DFT results

formula  space group  system  method  remark  result  measured
rhombohedral NaNCO  #160  +2% (0001) biaxial strain  HSE06@PBE  -  theoretical Eg 5.9 eV  -
B2 ruthenium aluminide  #221  +2.4% (001) biaxial strain  optB88-vdW  -  average volume per atom 14 A^3/atom  unstrained RuAl (Pm-3m): volume = 13.39 Å³/atom (diffraction)
tetragonal Al₄Ag  #87  -  DFT-r2SCAN  -  density of states within about 0.2 eV of the Fermi energy 0.327 states/eV per atom; orientationally averaged unscreened plasma frequency 9.536 eV; intraband plasma energy for polarisation parallel to the basal plane 9.142 eV; unscreened plasma frequency along c 10.28 eV; direction-averaged ρλ 7.489 10⁻¹⁶ Ω m²; ρλ perpendicular to the c-axis 8.181 10⁻¹⁶ Ω m²  -
cubic boron arsenide  -  -1.2% (001) biaxial strain  DFT-r2SCAN  -  theoretical Eg 1.2 eV  unstrained BAs (cubic (zinc blende), F-43m): band gap = 1.82 eV (single crystal, 300 K, UV-visible absorption)
tetragonal Al₂PSb  #115  uniaxial [001] strain of +0.75%  LAK  -  average volume per atom 25 A^3/atom  -
trigonal GaBP₂  #156  -  SCAN  -  hole effective mass mh* harmonically averaged over directions 0.320 m0  -
rhombohedral ZrAlC₂  #166  -  DFT-PBEsol  without LO-TO splitting  maximum zone-center phonon frequency (no LO-TO splitting) 631 cm^-1  -
hexagonal AuIr  #187  -  DFT-PBE  -  formation energy per atom 0.4 eV per atom  -